Calculated properties

defect chalcopyrite HgGa₂Se₄, based on the r²SCAN-rVV10 crystal structure | G0W0 from HSE06 | calculated E_gap 2.32 eV; vs observed: band gap = 1.95 eV (single crystal, photoelectric measurements)
inverse spinel NiFe₂O₄ (space group Imma), structure from r2SCAN with a Hubbard U correction | hybrid DFT (HSE06) | calculated E_gap 2.60 eV
orthorhombic SiSe₂ (space group Ibam) | PBE+D3 | calculated E_gap 1.48 eV; vs observed: SiSe2 (phase not stated): band gap = 2.4 eV
sulvanite Cu₃NbS₄ (space group P4̄3m) | hybrid DFT (HSE06) | calculated E_gap 2.68 eV
perovskite TbScO₃ | PBE0 (remark: 4f levels left out) | calculated E_gap 7.13 eV; vs observed: TbScO3 (Pnma): optical gap = 5.61 eV (extrapolated as a direct edge, at an unstated temperature, by spectroscopic ellipsometry, on a film)
KBaB₅O₉ (space group P2₁/c), with r2SCAN cell and atomic positions | an optimally tuned hybrid with spin-orbit coupling | calculated E_gap 8.81 eV
Ca12Al14O33 (space group I-4), on the r2SCAN structure | r2SCAN0 | calculated E_gap 4.03 eV; vs observed: Ca12Al14O33 (C12A7 cage structure, I-43d): optical gap = 5.0 eV (approximate value)
sodium barium copper sulfide (NaBa₂Cu₃S₅) (space group C2/m), with r2SCAN cell and atomic positions | hybrid DFT (HSE06) | calculated E_gap 1.56 eV
alpha-BiB3O6 (space group C2) | r2SCANh | calculated E_gap 5.23 eV; vs observed: band gap = 4.55 eV (single crystal)
rhombohedral Bi₂Te₃ (space group R3̄m) | DFT (PBE) | calculated E_gap 0.68 eV; vs observed: band gap = 0.15 eV (300 K)
NaYTe4O10 (space group P42/nbc) | BLYP | calculated E_gap 3.06 eV
fergusonite SmNbO₄ | r2SCAN+rVV10 (remark: 4f levels left out) | calculated E_gap 4.14 eV; vs observed: band gap = 4.95 eV (monoclinic fergusonite, powder, UV-vis diffuse reflectance)
Ba₃Tb₂P₄S₁₆ (space group Pbcn), with r2SCAN cell and atomic positions | DD-RSH-CAM (remark: 4f levels left out) | calculated E_gap 4.12 eV
potassium vanadium oxide (KVO₃) (space group Pbcm) | PBE0 | calculated E_gap 5.56 eV; vs observed: band gap = 3.1 eV (powder, 295 K, diffuse reflectance)
demicheleite-(I) (BiSI) (space group Pnma) | r2SCAN-L | calculated E_gap 2.03 eV; vs observed: optical gap = 1.64 eV (optical absorption)
Cs₂AgSbCl₆ double perovskite | B3LYP | calculated E_gap 2.77 eV
HgIn₂S₄ thiospinel, with r2SCAN cell and atomic positions | HSE06 with spin-orbit coupling | calculated E_gap 1.42 eV; vs observed: band gap = 1.64 eV (300 K, optical transmission)
tetragonal TlSe | r2SCAN+rVV10 | calculated E_gap 0.14 eV; vs observed: band gap = 0.73 eV (tetragonal, single crystal, indirect, optical absorption)
orthorhombic LiGaSe₂, with r2SCAN cell and atomic positions | G0W0 from r2SCAN | calculated E_gap 3.81 eV; vs observed: band gap = 3.66 eV (at 80 K, from the optical absorption edge, on a single crystal)
orthorhombic V₂O₅ (space group Pmmn) | rVV10 | calculated E_gap 1.63 eV; vs observed: band gap = 2.24 eV (single crystal, semiconducting state)
ZnAs2 (space group P21/c), on the r2SCAN structure | TASK | calculated E_gap 0.93 eV; vs observed: band gap = 0.9 eV (298 K)
KAsSe₂ (space group Cc), based on the r²SCAN-rVV10 crystal structure | PBEsol with ACBN0's U's | calculated E_gap 1.86 eV
cesium mercury selenide (Cs₂HgSe₂) (space group Pbam), based on the r²SCAN-rVV10 crystal structure | r2SCANh | calculated E_gap 2.87 eV; vs observed: band gap = 2.9 eV (powder, diffuse reflectance)
tetragonal TbPO₄ | PBE+D3 (remark: 4f levels left out) | calculated E_gap 6.01 eV
barium gallium tin selenide (Ba₄Ga₄SnSe₁₂) (space group P4̄2₁c), based on the r²SCAN-rVV10 crystal structure | r2SCANh | calculated E_gap 2.50 eV; vs observed: band gap = 2.16 eV (tetragonal)
rhombohedral CsGeBr₃ | r2SCAN0 | calculated E_gap 2.97 eV
lithium copper titanium sulfide (LiCu₃TiS₄) (space group P4̄3m) | revPBE | calculated E_gap 1.54 eV; vs observed: band gap = 2.23 eV (powder, diffuse reflectance)
terbium manganese oxide (TbMnO₃) (space group Pnma) | HSE06+D3 (remark: 4f levels left out) | calculated E_gap 2.84 eV; vs observed: smallest direct gap = 1.7 eV (single crystal, 295 K, ellipsometry)
CdSb (space group Pbca), on the r2SCAN+rVV10 structure | DD-RSH-CAM (remark: without spin–orbit coupling, which may invert its bands) | calculated E_gap 0.45 eV; vs observed: band gap = 0.5 eV
pyrope (Mg₃Al₂Si₃O₁₂), with r2SCAN cell and atomic positions | mBJ | calculated E_gap 7.51 eV; vs observed: band gap = 8.7 eV (pyrope, 300 K, normal-incidence specular reflectance)
Na₂SrGeS₄ (space group R3c), with r2SCAN cell and atomic positions | G0W0 from r2SCAN | calculated E_gap 4.68 eV; vs observed: band gap = 3.8 eV (powder, optical absorption edge)
ZrSnS3 (space group Pnma) | PBE0 | calculated E_gap 2.39 eV; vs observed: band gap = 1.16 eV (powder, optical measurement)